{"formula": "CaMg3Zn12Te16", "sg": "I-4m2", "xc": "HSEsol", "theoretical band gap [eV]": 2.31}
{"formula": "cubic Laves phase HfNi2 (211) surface", "case": "non-spin-polarized", "xc": "DFT-PBEsol", "surface energy [J/m²]": 2.41}
{"formula": "Er3F3OS2", "sg": "Cc", "xc": "DD-r²SCANH", "remark": "4f levels left out", "theoretical band gap [eV]": 3.43}
{"formula": "Ba24O48SeW7", "sg": "Fm-3m", "xc": "hybrid DFT (HSE06)", "theoretical band gap [eV]": 4.14}
{"formula": "BeLi2O4Si", "sg": "Pc", "xc": "hybrid DFT (HSE06)", "theoretical band gap [eV]": 8.02}
{"formula": "Fe7O32P8Re", "sg": "Pm", "xc": "r²SCAN+U", "density [g/cm³]": 4.01, "energy above competing phases [meV/atom]": 46, "states at Fermi level [per eV per atom]": 0.19}
{"formula": "kesterite-type CuInS4Zn2", "case": "elements: metals", "xc": "DFT (r2SCAN)", "energy of the cheapest swap of two unlike atoms [eV]": 0.27}
{"formula": "AlNZr3", "sg": "Pm-3m", "xc": "r²SCAN+rVV10", "density [g/cm³]": 5.94, "cohesive energy [eV/atom]": 6.28, "states at Fermi level [per eV per atom]": 0.654}
{"formula": "Ag2Ga5Mg4", "sg": "P2/m", "xc": "DFT (r2SCAN)", "density [g/cm³]": 5.49, "energy above competing phases [meV/atom]": 47, "cohesive energy [eV/atom]": 2.55, "states at Fermi level [per eV per atom]": 0.32}
{"formula": "GaGe2NaO6 pyroxene", "experiment": "volume = 11.46 Å³/atom (293 K, diffraction)", "xc": "hybrid DFT (HSE06)", "volume [Å³ per atom]": 11.5}
{"formula": "Ca2In2S5", "sg": "P-3m1", "xc": "r²SCAN+rVV10", "density [g/cm³]": 3.48, "energy above competing phases [meV/atom]": 40, "cohesive energy [eV/atom]": 4.28}
{"formula": "Rh12Si7Y2", "sg": "P-3", "xc": "DFT (r2SCAN)", "theoretical band gap [eV]": 0.00}
{"formula": "Zr8Ge7TcO32", "sg": "C2", "xc": "DFT (r2SCAN)", "bulk modulus [GPa]": 224}
{"formula": "GaGeSe", "sg": "R-3m", "xc": "r²SCAN+rVV10, with faces that a learned potential relaxed and DFT didn't", "formation energy of a 5 nm particle, from slabs that a learned potential relaxed and DFT didn't [eV per atom]": -0.344}
{"formula": "Ag8Al8Cd15O32Pd", "sg": "C2", "xc": "DFT (r2SCAN)", "remark": "the magnetic order is undecided", "largest atomic moment [μB]": 1.11, "magnetisation [T]": 0.03, "lead of parallel spins over the best other order [meV per magnetic atom]": 0.0}
{"formula": "NbO4Ta", "sg": "C2/m", "xc": "DFT (r2SCAN)", "volume [Å³ per atom]": 13.6}
{"formula": "Fe4Si", "sg": "I4/m", "case": "(121) surface", "xc": "DFT (r2SCAN)", "surface energy [J/m²]": 2.08}
{"formula": "Cu2CdGeTe3Se", "sg": "Cm", "case": "Ti on Cu's site", "xc": "the study of a defect (r²SCAN+rVV10, against HSE06's band edges)", "defect's formation energy in mid-gap, under the growth that favours it [eV]": 2.30}
{"formula": "GeHfO4", "sg": "I41/amd", "case": "neutral O monovacancy", "xc": "r²SCAN with the RPA's correction", "energy of a vacancy of O with the RPA's correction [eV]": 4.20}
{"formula": "ferroelectric LiO3Ta", "xc": "DFT (r2SCAN)", "lowest sound speed in any direction [km/s]": 3.41}
{"formula": "BaNiO2", "sg": "Cmcm", "case": "Al interstitial defect", "xc": "DFT (r2SCAN)", "remark": "with one Ni atom pushed out of its site", "binding energy of one added Al atom [eV]": 0.62, "voltage for one added Al atom [V]": 0.21, "volume that one added Al atom takes up [Å³]": 37.9}
{"formula": "Bi2O9Si3", "sg": "P63/m", "xc": "hybrid DFT (HSE06)", "static dielectric constant": 8.9}
{"formula": "Al3InN4", "sg": "Cm", "xc": "hybrid DFT (HSE06)", "theoretical least direct gap [eV]": 3.50}
{"formula": "GaPtTm (101) surface", "sg": "Pnma", "xc": "DFT (r2SCAN)", "remark": "on (101), next to Ga and Tm", "barrier to splitting gaseous N2 in r2SCAN [eV]": 0.91, "barrier to splitting adsorbed N2 in r2SCAN [eV]": 1.36, "transition-state energy for splitting N2 in r2SCAN [eV]": 0.907}
{"formula": "AgGeP3Si", "sg": "Cm", "xc": "DFT (r2SCAN)", "formation energy [eV per atom]": -0.08}
{"formula": "Ag16Be7CrGe8S32", "sg": "I-4", "xc": "r²SCANh", "density [g/cm³]": 4.48, "energy above competing phases [meV/atom]": 17}
{"formula": "AgIn5S8 (001) surface", "sg": "Pmma", "xc": "DFT (r2SCAN)", "remark": "may be polar", "surface energy [J/m²]": 0.50}
{"formula": "Ag8Al8Mg15SnTe32", "sg": "I-4", "xc": "DFT (r2SCAN)", "formation energy [eV per atom]": -0.70}
{"formula": "Al5Au7La", "sg": "Imm2", "xc": "DFT (r2SCAN)", "formation energy [eV per atom]": -0.52}
{"formula": "CaLaMgO6Ta", "sg": "Pc", "xc": "r²SCAN+rVV10", "shear modulus [GPa]": 86, "Young's modulus [GPa]": 218}
{"formula": "CeNPRu", "sg": "P4/nmm", "xc": "DFT (r2SCAN)", "formation energy [eV per atom]": -1.34}
{"formula": "As2HfSr", "sg": "R-3m", "xc": "r²SCAN+rVV10", "formation energy [eV per atom]": -1.34}